r²SCANh run on RbHf₆(CN₂)₂F₂₁ (space group C2/m, no. 12) finished: atomic volume = 15.8 A^3/atom
Boltzmann equation in PET-MAD, on a structure that the potential relaxed and DFT didn't run on Ru₂TaAl (space group Fm-3m, no. 225), temperature: 300 finished: wave-like tunneling fraction of κL at 300 K from the Boltzmann transport equation with a machine learning potential = 0.47 %, 4-phonon scattering normalised by total scattering for heat-transporting modes at 300 K (phonon Boltzmann equation, MLFF) = 4.5 %, mean free path above which phonons carry half of the heat at 300 K (Boltzmann transport, machine-learned potential) = 68.1 nm, a-axis lattice thermal conductivity at 300 K (BTE, machine-learned potential) = 23.12 W/m·K, MLIP-based phonon thermal conductivity in the b direction at 300 K from Boltzmann transport theory = 23.12 W/m·K, κL,c(300 K) from MLIP + phonon BTE = 23.12 W/m·K; vs expt.: thermal conductivity 6.7 W/(m K) (polycrystal, 295 K, measured total)